First-principles data

1. Ga2V2O7 in #12: DFT (PBEsol) bulk modulus 159 GPa
2. TaNbVW in #216: PET-OMat-S (machine-learned potential) bulk modulus 196 GPa
3. As2Te3 in #12: PET-MAD-S 1.6+D3(BJ) (machine-learned potential) bulk modulus 36 GPa; vs experiment: As2Te3 (R-3m): bulk modulus = 37 GPa (295 K, synchrotron powder XRD in a diamond anvil cell)
4. Au2Cu13 in #2: EAM (force field) bulk modulus 181 GPa
5. La4PS3 in #139: SevenNet-l3i5 (machine-learned potential) bulk modulus 79 GPa
6. HfSnSSe3 in Pm: rVV10 bulk modulus 28 GPa
7. CaMgAgInSe4 in I-4: DFT (PBEsol) bulk modulus 45 GPa
8. Sc4FeAl3 in #123: SevenNet-0 (machine-learned potential) bulk modulus 84 GPa